neodymium dititanate (Fd-3m)
functional: r2SCAN
volume: 12.5 Å³ per atom
experiment: Nd2Ti2O7 (P21): volume 12.26 Å³/atom (293 K, diffraction)

strontium magnesium oxide SrMg2O3 (Immm)
functional: r2SCAN
volume: 12.2 Å³ per atom

B2 zirconium cobalt (Pm-3m), no spin
functional: r2SCAN
volume: 15.8 Å³ per atom
experiment: ZrCo (Pm-3m): volume 16.29 Å³/atom (diffraction)

intermetallic TaRu6Al5 (Cmmm)
functional: r2SCAN
volume: 13.7 Å³ per atom

LaMoN3 (C2/c)
functional: r2SCAN
volume: 16.3 Å³ per atom

ordered CuGaTe0.5Se1.5 (C2)
functional: r²SCAN+rVV10
volume: 22.8 Å³ per atom

NiV2O4(SeO3)2 (P-1)
functional: r²SCAN+U
volume: 12.0 Å³ per atom

C12H5N18 (P-1)
functional: r²SCAN+rVV10
volume: 9.3 Å³ per atom